Within BEEF-vdW, LaFe4Sb12 (space group Im-3) is found to have a spin contribution to the Fe magnetic moment of 0.39 μB. Experimentally, BiFeO3 (R3c) has an ordered moment of 3.75 μB (R3c, for Fe). R-phase BiFeO3 was studied in r2SCAN+U, where its spin contribution to the Fe magnetic moment equals 3.90 μB. Within rev-vdW-DF2, PrFe4P12 (space group Im-3) (remark: 4f moments left out) is found to have a spin contribution to the Fe magnetic moment of 0.00 μB. In the lab, FeCl2 (R-3m) shows an ordered moment of 4.4 μB (hexagonal, for Fe, neutron diffraction). CdCl2-type FeCl2 was studied in DFT (r2SCAN), where its spin contribution to the Fe magnetic moment equals 3.54 μB. When Fe2O3 (R-3c) is measured, the ordered moment is 4.9 μB (hematite, for Fe, bulk). Within vdW-DF-cx, alpha-Fe2O3 is found to have a spin contribution to the Fe magnetic moment of 3.23 μB. In the lab, FeGe2 (I4/mcm) shows an ordered moment of 1.2 μB (tetragonal Al2Cu type, for Fe). FeGe2 (space group I4/mcm) was studied in HSEsol, where its spin contribution to the Fe magnetic moment equals 2.53 μB. Within rev-vdW-DF2, orthoferrosilite (FeSiO3) (remark: it relaxed far from the starting structure) is found to have a spin contribution to the Fe magnetic moment of 3.37 μB. Experimentally, FeNi3 (Pm-3m) has an ordered moment of 2.97 μB (for Fe, neutron diffraction) and an ordered moment of 0.62 μB (Cu3Au type, for Ni, ordered, neutron diffraction). Within revPBE+D3, L12 FeNi3 (space group Pm-3m) is found to have a spin contribution to the Fe magnetic moment of 2.88 μB and a spin contribution to the Ni magnetic moment of 0.69 μB. Within revPBE+D3, spinel CdFe2O4 (space group Fd-3m) is found to have a spin contribution to the Fe magnetic moment of 3.65 μB. Experimentally, RbFeMo2O8 (P-3) has an ordered moment of 3.9 μB (for Fe, 2 K, neutron diffraction). Within revPBE+D3, RbFeMo2O8 (space group P-3m1) (remark: D3 may have made this false) is found to have a spin contribution to the Fe magnetic moment of 3.80 μB. As measured, FeF2 (P42/mnm) has an ordered moment of 4.05 μB (rutile, powder, for Fe, neutron diffraction). rutile FeF2 (space group P42/mnm) was studied in PBE+D3 (remark: D3 may have made this false), where its spin contribution to the Fe magnetic moment equals 3.30 μB. Experiment gives LuFeO3 (P63cm) an ordered moment of 2.84 μB (for Fe, 6 K, neutron diffraction). orthorhombic LuFeO3 was studied in B3LYP, where its spin contribution to the Fe magnetic moment equals 3.92 μB.